Calculated properties

[HSE06] CGeSi14 (space group P-42m): calculated direct band gap = 0.861 eV
[MACE-MPA-0 (machine-learned potential)] rhombohedral In3Ga2N4As (space group R3m, no. 160): wavenumber of the lowest-lying optical phonon at the Brillouin zone centre (negative if imaginary) = 45.62 cm-1
[optB88-vdW] IrNi3Si4 (space group R3) (remark: doubtful: it includes the strain energy of another functional's geometry): heat of formation = -0.3 eV atom⁻¹
[SevenNet-l3i5 (machine-learned potential)] Li2Sn2O5 (space group Ccc2): wavenumber of the lowest-lying optical phonon at the Brillouin zone centre (negative if imaginary) = 57.43 cm-1
[rev-vdW-DF2] hexagonal WNbSe2Te2 (space group P-6m2, no. 187): density = 8.130 g/cm^3, mean nearest-neighbour distance = 2.674 Å, a = 3.494 Å, unit-cell parameter c = 13.33 Å, average Nb-site bond length (6 nearest neighbors) = 2.616 Å
[PBE] orthorhombic ErFe5Sn (space group Pnma, no. 62): a = 8.124 Å, unit-cell parameter b = 4.963 Å, unit-cell parameter c = 10.36 Å
[PET-OMAD-S (machine-learned potential)] trigonal TaNbCN (space group P3m1, no. 156), (0001) in-plane biaxial strain of +1.2%: strain energy per atom = 3.736 meV atom⁻¹, half-trace of the in-plane stress tensor (compression negative) = 3.612 GPa
[PBE] orthorhombic W2NbSi6 (space group Fmmm, no. 69): heat of formation = -0.4 eV atom⁻¹
[PBE] orthorhombic ordered Zr0.5Ti0.5O2 (space group Cmmm, no. 65), (100) in-plane biaxial strain of -1.6%: a = 6.758 Å, unit-cell parameter b = 6.671 Å, unit-cell parameter c = 3.083 Å, density = 4.853 g/cm^3, mean nearest-neighbour distance = 1.998 Å, shortest bond length from Ti to its first coordination sphere = 1.980 Å; vs measured: unstrained Zr0.5Ti0.5O2 (orthorhombic, Pbcn): density = 5.15 g/cm³ (theoretical density from unit cell)
[LDA] cubic Te (space group Pm-3m, no. 221), at 4 GPa: D(E) averaged from about 0.2 eV below to about 0.2 eV above E_F = 0.511 states/eV per atom, mean Fermi velocity ⟨v_F⟩ = 16.71 10⁵ m/s
[r2SCAN] rock-salt KF, at 2.5 GPa: atomic volume = 18 Å³ per atom; vs measured: KF (Fm-3m) at ambient pressure: volume = 19.11 Å³/atom (diffraction)
[WC] CsCl-type LuAu, (001) in-plane biaxial strain of +1%: atomic volume = 21 Å³ per atom; vs measured: unstrained LuAu (Pm-3m): volume = 21.35 Å³/atom (diffraction)
[LDA] trigonal InBN2 (space group P3m1, no. 156): hole effective mass (harmonic mean over directions) = 0.446 m_e
[PET-OMat-S (machine-learned potential)] orthorhombic Fe2CoPd (space group Cmcm, no. 63): atomic volume = 13 Å³ per atom
[PBE] orthorhombic HfSiN (space group Cmmm, no. 65): calculated electronic band gap = 0.0 eV
[PBEsol] rhombohedral ZrTa6C7 (space group R-3m, no. 166): bulk elastic modulus = 328 GPa
[GFN1-xTB (tight binding)] cubic Ge (space group Ia-3, no. 206), at 3 GPa: wavenumber of the lowest-lying optical phonon at the Brillouin zone centre (negative if imaginary) = 70.87 cm-1
[RPBE+D3] Be2Si (space group Fm-3m), +1% biaxial strain in the (001) plane: calculated electronic band gap = 0.0 eV
[PBEsol] tetragonal SrAg2O2 (space group I41/amd, no. 141): electron band mass = 0.97 m_e
[mBJ] monoclinic In2GaAlS5O (space group Cm, no. 8), -3.6% uniaxial deformation along [010]: electron band mass = 0.26 m_e
[PET-OMat-S (machine-learned potential)] GeSi2 (space group Cm), -0.75% biaxial strain in the (001) plane: strain energy per atom = 1.198 meV atom⁻¹, half-trace of the in-plane stress tensor (compression negative) = -1.182 GPa
[PET-OMat-S (machine-learned potential)] SnSi3 (space group P3m1): atomic volume = 24 Å³ per atom
[r2SCAN] orthorhombic AuCuSn2 (space group Pnnm, no. 58): atomic volume = 21 Å³ per atom
[r2SCAN+rVV10] 1T-NiTe2 (space group P-3m1, no. 164), (0001) in-plane biaxial strain of +2%: D(E) averaged from about 0.2 eV below to about 0.2 eV above E_F = 0.494 states/eV per atom, mean Fermi velocity ⟨v_F⟩ = 5.775 10⁵ m/s, strain energy per atom = 7.907 meV atom⁻¹, half-trace of the in-plane stress tensor (compression negative) = 2.801 GPa